* rubidium scandium chromium fluoride (Rb4ScCr2F12) (#109): r2SCAN+U max. atomic moment 3.12 μB, magnetisation μ0M 0.00 T, energy advantage of parallel spin alignment over the best alternative arrangement -6 meV per magnetic atom
* nickel cobalt tantalum telluride (NiCoTa2Te2) (#160): r2SCAN+rVV10 (remark: the magnetic order is undecided) max. atomic moment 0.64 μB, magnetisation μ0M 0.09 T, Fermi-level spin polarization magnitude 95 %, energy advantage of parallel spin alignment over the best alternative arrangement -0.2 meV per magnetic atom
* D03 triiron silicide: DFT (PBE) max. atomic moment 2.53 μB, magnetisation μ0M 1.33 T, Fermi-level spin polarization magnitude 20 %, energy advantage of parallel spin alignment over the best alternative arrangement 51 meV per magnetic atom [measured: ordered moment 1.2 μB (for Fe), saturation magnetisation 1.24 T]
* L11 CoPt (R-3m): DFT (r2SCAN) max. atomic moment 2.09 μB, magnetisation μ0M 0.97 T, Fermi-level spin polarization magnitude 62 %, energy advantage of parallel spin alignment over the best alternative arrangement 112 meV per magnetic atom [measured: CoPt (L1_0, P4/mmm): saturation magnetisation 1.01 T (298 K); CoPt (P4/mmm): ordered moment 1.7 μB (powder, for Co, neutron diffraction)]
* Ba5Mn2Te2F10 (R-3m): r2SCAN+U max. atomic moment 4.44 μB, magnetisation μ0M 0.00 T, energy advantage of parallel spin alignment over the best alternative arrangement -162 meV per magnetic atom
* chromium vanadium selenide (Cr2V3Se6) (#12): DFT (r2SCAN) max. atomic moment 2.89 μB, magnetisation μ0M 0.00 T, energy advantage of parallel spin alignment over the best alternative arrangement -59 meV per magnetic atom
* Fe2NiPd (I4/mmm): DFT (r2SCAN) max. atomic moment 3.11 μB, magnetisation μ0M 1.64 T, Fermi-level spin polarization magnitude 57 %, energy advantage of parallel spin alignment over the best alternative arrangement 131 meV per magnetic atom
* Eu2SeF2 (#164): r2SCAN+rVV10 max. atomic moment 6.70 μB, magnetisation μ0M 1.57 T, energy advantage of parallel spin alignment over the best alternative arrangement 1 meV per magnetic atom
* Cs3CoO3Br (P-1): r2SCAN+U max. atomic moment 0.95 μB, magnetisation μ0M 0.00 T, energy advantage of parallel spin alignment over the best alternative arrangement -9 meV per magnetic atom
* FeThBr6 (C2/c): r2SCAN+U (remark: the magnetic order is undecided) max. atomic moment 3.66 μB, magnetisation μ0M 0.00 T, energy advantage of parallel spin alignment over the best alternative arrangement 0.0 meV per magnetic atom
* VMn3O3F3 (#146): r2SCAN+rVV10 max. atomic moment 4.14 μB, magnetisation μ0M 0.30 T, energy advantage of parallel spin alignment over the best alternative arrangement -84 meV per magnetic atom
* Li3CrH4O (Cm): DFT (r2SCAN) max. atomic moment 2.07 μB, magnetisation μ0M 0.00 T, energy advantage of parallel spin alignment over the best alternative arrangement -103.1 meV per magnetic atom